YbCN3H3 (P63/m): calculated and measured properties

Volume
- calculated, PBE: 10.48 Å³/atom
- calculated, r2SCAN: 10.08 Å³/atom
- experiment: 9.99 Å³/atom (293 K, diffraction)